formula & space group & system & observed & method & remark & electron work function [eV] \\
\hline
TiHfSi2 & - & (100) surface slab, about 7 Å thick (on the ordered crystal's own axes) & - & PBEsol & - & 3.84 \\
TaN (tantalum nitride) & - & (11-20) surface slab, about 7 Å thick & - & PBE & - & 4.43 \\
Pd2GaSb & - & (100) film, about 7 Å thick (on the ordered crystal's own axes), with Bi for the outermost Sb & - & PBEsol & - & 4.38 \\
TiSi (titanium monosilicide) & - & (100) surface slab, about 7 Å thick, with V for the outermost Ti & - & LDA & - & 4.36 \\
Hf5Sc & #189 & (10-10) facet, 19.1 Å film & - & PBEsol & - & 3.30 \\
face-centered cubic palladium & - & (110) facet, 13.9 Å film & work function 5.07 eV ((110) face, from a review of measurements) & PBE & - & 4.87 \\
Pb4SiGe & P4/mmm & (101) surface, 12.4 Å film & - & PBE & - & 3.68 \\
RuY3 & #62 & (100) facet, 10.8 Å film & - & PBEsol & - & 2.83 \\
FeGa3 (iron trigallide) & #136 & (001) facet, 13.1 Å film & - & PBE & doubtful & 4.45 \\
Ti2NbN3 & I4/mmm & (001) surface, 12.8 Å film & - & LDA & - & 3.41 \\
V3Ga (vanadium-gallium) & #65 & (010) facet, 6.2 Å film & - & PW91 & - & 4.24 \\
TiHfS4 & #7 & (010) facet, 6.0 Å film & - & PBEsol & - & 5.51 \\
Bi2Ca & #63 & (001) facet, 11.3 Å film & - & LDA & - & 4.09 \\
In2Hg & - & (100) surface slab, about 9 Å thick, with Zn for the outermost Hg & - & vdW-DF-cx & - & 3.72 \\
hcp yttrium & - & (10-10) facet, 12.5 Å film & Y (hcp, P63/mmc): work function 3.1 eV (polycrystal) & rVV10 & - & 3.49 \\
Al2Ti & #63 & (001) facet, 7.5 Å film & - & r2SCAN & - & 4.25 \\